La2O(CN2)2 (C2/c): theory against experiment

Volume
- calculated, DFT (PBEsol): 13.49 Å³/atom
- calculated, r2SCAN+rVV10: 13.73 Å³/atom
- calculated, DFT (PBE): 14.11 Å³/atom
- calculated, MACE-MPA-0 (machine-learned potential): 14.22 Å³/atom
- calculated, HSE06 hybrid DFT: 13.87 Å³/atom
- calculated, r2SCAN meta-GGA: 13.91 Å³/atom
- lab: 13.86 Å³/atom (diffraction)